At the DFT-r2SCAN level, InSeS (P21/c) shows a lattice constant a of 5.465 Å, a lattice constant b of 8.684 Å, a lattice constant c of 6.717 Å, a density of 4.708 g/cm³, a mean distance to the nearest neighbour of 2.457 Å and a β of the conventional cell of 91.83 °.

According to DFT-r2SCAN, Si2S3O (C2) (+3% biaxial strain in the (010) plane, other dimensions held) has an energy relative to the unstrained cell of 10.80 meV/atom and a mean in-plane stress, positive in tension of 2.641 GPa.

At the DFT (LDA) level, ordered GaAs0.75P0.25 (Cm) shows a calculated band gap of 0.53 eV. Experiment gives GaAs0.75P0.25 (alloy, F-43m) a band gap of 1.72 eV (film, photoluminescence).

According to DFT (LDA), Ca2MgTe3 (P-3m1) has a formation energy of -1.46 eV per atom.

According to TASK, CuAgHgSnSe4 (I-4) (remark: doubtful: the gap is so narrow that the bands may be crossed or inverted) has a calculated smallest direct gap of 0.046 eV.

According to DFT-HSE06, TaMo (Fd-3m) has a calculated band gap of 0.00 eV.

At the DFT-PBEsol level, InGa4N2As3 (R3m) (6 GPa) shows a volume of 17.6 Å³ per atom.

According to DFT-PBEsol, Ba2CeRuO6 (Fm-3m) has a transverse speed of sound in a polycrystal of 3.021 km/s and an elastic Debye temperature of 411.7 K.

At the QSGW level, Mg2GeO4 (Fd-3m) (-1.5% uniaxial strain along [001]) shows a calculated band gap of 7.50 eV. When Mg2GeO4 (spinel, Fd-3m) is measured, the optical gap is 5.1 eV (film, spectroscopic ellipsometry).

At the vdW-DF-cx level, CaAg2Ga (R-3m) (remark: doubtful: it relaxed to a cell whose proportions differ from the given one's by over 8%) shows a lowest optical phonon at the zone centre (negative if imaginary) of 49.70 cm⁻¹.

According to DFT-PBEsol, BeCdSSe (P3m1) has a mean electron effective mass of 0.15 electron masses.

According to PET-MAD-S 1.6 (machine-learned potential), ordered AlP0.2As0.8 (Imm2) has a lowest optical phonon at the zone centre (negative if imaginary) of 77.98 cm⁻¹, a mean lattice thermal conductivity at 300 K of 50.51 W/(m K) and a mean lattice thermal conductivity at 300 K with a single isotope of each element of 50.51 W/(m K).